{"compound": "Y2SbO2", "space_group": "I4/mmm", "method": "HSE06", "formation energy per atom [eV per atom]": -2.9}
{"compound": "fluorite-type LaH2", "space_group": "Fm-3m", "method": "HSE06", "cell volume per atom [A^3/atom]": 15, "measured": "volume = 15.09 Å³/atom (diffraction)"}
{"compound": "rutile MgF2", "space_group": "P42/mnm", "method": "PBEsol", "calculated smallest direct gap [eV]": 6.915, "measured": "band gap = 12.2 eV"}
{"compound": "Y3Ir2Au", "space_group": "P4/mmm", "method": "PBEsol", "remark": "doubtful", "electron-phonon interaction constant lambda": 0.260}
{"compound": "Ag5Al", "space_group": "P4/mmm", "method": "r2SCAN", "N(E) within ~0.2 eV of E_F [states/eV per atom]": 0.272}
{"compound": "TaRuAs", "space_group": "F-43m", "method": "PET-MAD-S 1.6+D3(BJ) (machine-learned potential)", "cell volume per atom [A^3/atom]": 17}
{"compound": "SrAu2GaSn", "space_group": "Imm2", "method": "optB88-vdW", "N(E) within ~0.2 eV of E_F [states/eV per atom]": 0.474}
{"compound": "NbPt2S5Se", "space_group": "P3m1", "method": "HSE06+D3(BJ)", "N(E) within ~0.2 eV of E_F [states/eV per atom]": 0.219}
{"compound": "V2GaC", "space_group": "P63/mmc", "system": "+3.6% uniaxial strain along [11-20]", "method": "HSE06", "lowest zone-centre optic mode frequency (negative when imaginary) [1/cm]": 101.0}
{"compound": "NaSnBr3", "space_group": "Cmc21", "method": "HLE16", "remark": "doubtful", "m_h* (harmonic average over directions) [m0]": 2.437}
{"compound": "Sn2HfGeN4", "space_group": "Cm", "method": "PBEsol", "CBM effective mass [m0]": 0.49}
{"compound": "ScVB4", "space_group": "P6/mmm", "method": "RPA@r²SCAN", "formation energy per atom [eV per atom]": -0.8}
{"compound": "HgPbS2", "space_group": "Cm", "method": "r²SCAN+rVV10", "CBM effective mass [m0]": 0.62}
{"compound": "TaCoNiCu", "space_group": "Pmmm", "system": "on the lattice of TaRuNiCu", "method": "PBEsol", "remark": "without LO-TO splitting", "highest optical phonon frequency at Γ [1/cm]": 207}
{"compound": "LaCo2Ga2B", "space_group": "P4/mmm", "method": "HSE06", "magnetic moment per atom [μB per atom]": 0.3}
{"compound": "Sr2AlVO6", "space_group": "Fm-3m", "method": "HLE16", "remark": "doubtful", "CBM effective mass [m0]": 1.53}